| Formula | Space group | Case | Method | Remark | Result | observed |
|---|---|---|---|---|---|---|
| Ruddlesden–Popper Sr<sub>3</sub>Ti<sub>2</sub>O<sub>7</sub> | I4/mmm | - | r2SCAN | - | electronic dielectric constant 4.91; frequency of the lowest Γ-point optical mode 85 cm⁻¹; highest phonon frequency at Γ with the non-analytical term correction 742 cm⁻¹; lowest polar phonon frequency 93 cm⁻¹; Δn(0) 8.32 | electronic permittivity = 4.7 (powder, infrared reflectivity fit) |
| Ta2Os | I4/mmm | - | PBEsol | - | ρ<sub>el</sub>-ph (T = 300 K, lowest-resistivity direction) 21.21 μΩ·cm; resistivity anisotropy ρ<sub>max</sub>/ρ<sub>min</sub> 1.28; square-wire resistivity ρ (w = 8 nm, T = 300 K) 35.8 μΩ·cm | - |
| K2AgSbBr6 | Fm-3m | - | HSE06 | - | computed lowest direct bandgap 2.67 eV | - |
| ZrCuSi | P6<sub>3</sub>/mmc | wavelength: 633, thickness: 10 | PBEsol, for the best-conducting or the mean polarisation | above a zero of ε1 at 1.36 eV that is too damped to count | energy ħω_pl of the lowest plasma resonance (highest-conductivity or mean polarisation) 16.23 eV | - |
| Cs<sub>2</sub>TlAlCl<sub>6</sub> | Fm-3m | - | r2SCAN+rVV10 | - | computed lowest direct bandgap 4.57 eV | - |
| Fe<sub>4</sub>AlB<sub>4</sub> | Immm | - | PBEsol, Reuss's bound at 300 K | - | Reuss-averaged bulk modulus at 300 K (PBEsol) 236.8 GPa | - |
| RbCuH2 | Immm | - | r2SCAN | - | total magnetic moment per atom 0.00 Bohr magnetons per atom | - |
| RbAgSe | Cmcm | - | r2SCAN | - | volume 32.5 A^3/atom | - |